First-principles data

We ran optB88-vdW on Rb₂ZnNiCl₆ (P3̄m1) and found that its ΔE_f is -1.72 eV atom⁻¹.
When Ge9Sn2Si (Cm) is calculated with r2SCAN meta-GGA, the ΔE_f is 0.06 eV atom⁻¹.
When Ti₂WGe₆ (C222) is calculated with DFT (PBEsol), the ΔE_f is -0.38 eV atom⁻¹.
We ran MACE-MPA-0 (machine-learned potential) on Pt₃Si₂ (Cmcm) and found that its ΔE_f is -0.66 eV atom⁻¹.
We ran r2SCAN meta-GGA on Li₂TaNbO₆ (R3) (remark: doubtful: it includes the strain energy of another functional's geometry) and found that its ΔE_f is -2.92 eV atom⁻¹.
We ran DFT (PBE) on Zr₆CoAlGa (P6̄) (remark: doubtful: it includes the strain energy of another functional's geometry) and found that its ΔE_f is -0.38 eV atom⁻¹.
We ran r2SCAN meta-GGA on Li₂La₂In₁₁Ga (Fmm2) and found that its ΔE_f is -0.36 eV atom⁻¹.
We ran PET-OMat-S+D3(BJ) (machine-learned potential) on CdSnPSb (R3m) and found that its ΔE_f is 0.02 eV atom⁻¹.
When Mg₅ZnO₆ (C2/m) is calculated with DFT (PBEsol), the ΔE_f is -2.59 eV atom⁻¹.
When HgZnF₄ (Cmmm) is calculated with DFT-LDA, the ΔE_f is -1.96 eV atom⁻¹.
When K₂TlLi₃I₃Br₃ (Cm) is calculated with rev-vdW-DF2 (remark: doubtful: it includes the strain energy of another functional's geometry), the ΔE_f is -1.58 eV atom⁻¹.
We ran r2SCAN meta-GGA on Hf₂TaC₃ (Immm) (remark: doubtful: it includes the strain energy of another functional's geometry) and found that its ΔE_f is -1.07 eV atom⁻¹.
When LaSc₂BiO₆ (R3) is calculated with SevenNet-l3i5 (machine-learned potential), the ΔE_f is -2.94 eV atom⁻¹.
When ScInAlGaN₄ (Pm) is calculated with r2SCAN meta-GGA (remark: doubtful: it includes the strain energy of another functional's geometry), the ΔE_f is -1.01 eV atom⁻¹.
We ran r2SCAN meta-GGA on Pb₄Hf₂ZrSnO₁₂ (Amm2) and found that its ΔE_f is -2.45 eV atom⁻¹.
When Na₅CuSb₂ (R3̄m) is calculated with DFT (PBEsol), the ΔE_f is -0.32 eV atom⁻¹.
We ran PBE+D3(BJ) on θ-aluminium oxide (remark: doubtful: it includes the strain energy of another functional's geometry) and found that its ΔE_f is -3.06 eV atom⁻¹. Experiment gives Al2O3 (α, R-3c) a formation enthalpy of -1669.8 kJ/mol (298 K).
We ran MACE-MPA-0 (machine-learned potential) on cesium monoxide (R3̄m) and found that its ΔE_f is -1.08 eV atom⁻¹. Measurements on it find a formation enthalpy of -345.9 kJ/mol (298 K, thermochemical tables).
We ran DFT (PBEsol) on Ca2SbBr (P-6m2) and found that its ΔE_f is -1.32 eV atom⁻¹.
We ran rev-vdW-DF2 on Al₂CS (R3̄m) and found that its ΔE_f is -0.50 eV atom⁻¹.
We ran r2SCAN+D4 on a two-dimensional crystal of Sb₂SeTe₂ (R3̄m) (1-layer) (remark: doubtful: it includes the strain energy of another functional's geometry) and found that its ΔE_f is -0.11 eV atom⁻¹.
We ran PET-OMat-S (machine-learned potential) on CuPt-ordered InGaP₂ and found that its ΔE_f is -0.29 eV atom⁻¹.
When CsKGe₂I₆ (R3m) is calculated with PET-MAD-S 1.6 (machine-learned potential), the ΔE_f is -1.03 eV atom⁻¹.
When Ba2LaPO6 (Fm-3m) is calculated with MACE-MPA-0 (machine-learned potential), the ΔE_f is -2.80 eV atom⁻¹.